At the PBEsol level, TaRh2B4 (Immm, no. 71) (+1.5% uniaxial deformation along [001]) (remark: without LO-TO splitting) shows an ω_max(Γ) of 730 1/cm.
According to HISS, rhombohedral NiF3 (R-3c, no. 167) has a largest local magnetic moment (spin contribution) of 1.171 μ_B.
At the rVV10 level, MnAl2Pd9 (P-3m1, no. 164) shows a theoretical energy gap of 0.0 eV.
At the r2SCAN level, ZnIn4P4S (R3m) (remark: without LO-TO splitting) shows an ω_max(Γ) of 359 1/cm.
According to HSE06, BaCdO2 (P3121, no. 152) has a theoretical E_g (direct) of 3.021 eV, a G_VRH of 21.15 GPa, a modulus of elasticity (Hill average) of 58.06 GPa, a C11 of 112.0 GPa, a C12 of 72.12 GPa and a C13 of 55.09 GPa.
At the PBEsol level, Pb2AlNbO6 (Fm-3m, no. 225) shows an electron band mass of 0.56 m_0.
At the r2SCAN level, InGa3N4 (Pm, no. 6) shows a highest Γ-point phonon frequency of the simulation cell of 704.1 1/cm.
At the PBEsol level, Ta2AsP (Pmc21) shows a formation enthalpy of -0.7 eV per atom.
At the RPA@r2SCAN level, TaSnSSe3 (P3m1, no. 156) shows a formation enthalpy of -0.5 eV per atom.
At the LDA level, Cd4S3Se (I4/mmm) (remark: doubtful: it includes the strain energy of another functional's geometry) shows a formation enthalpy of -0.5 eV per atom.
At the DD-PBE0 level, AgInGa4S4Se4 (P-42m, no. 111) shows a theoretical energy gap of 1.4 eV.
According to mBEEF, SrMgPdGe2 (I-4m2, no. 119) (shear strain of +1.5% between the [100] and [001] directions) has a theoretical energy gap of 0.0 eV.
At the r2SCAN level, Mo2WAl (Fm-3m) (on the lattice of Ti2WAl) shows a near-Fermi-level density of states (DOS, window half-width ≈ 0.2 eV) of 0.849 states/eV per atom, a mean Fermi speed of 4.266 10⁵ m/s, an isotropically averaged Drude plasma energy of 5.351 eV and a ⟨ρλ⟩ (orientational average) of 8.446 10⁻¹⁶ Ω m².
According to PET-OMat-S (machine-learned potential), Hg2TiSe2S2 (Fmm2, no. 42) has a compression modulus of 22 GPa.
At the HISS+SOC level, NbAs2 (C2/m) (-1.5% biaxial strain in the (100) plane) shows a theoretical energy gap of 0.0 eV. Measurements on unstrained NbAs2 (C2/m) find a band gap of 0 eV (a metal, no gap).
At the PET-MAD-S 1.6 (machine-learned potential) level, AuPd (I41/amd, no. 141) (fixed AuCu cell) shows a lowest optical-branch frequency at the BZ center (negative for an imaginary mode) of 126.6 1/cm.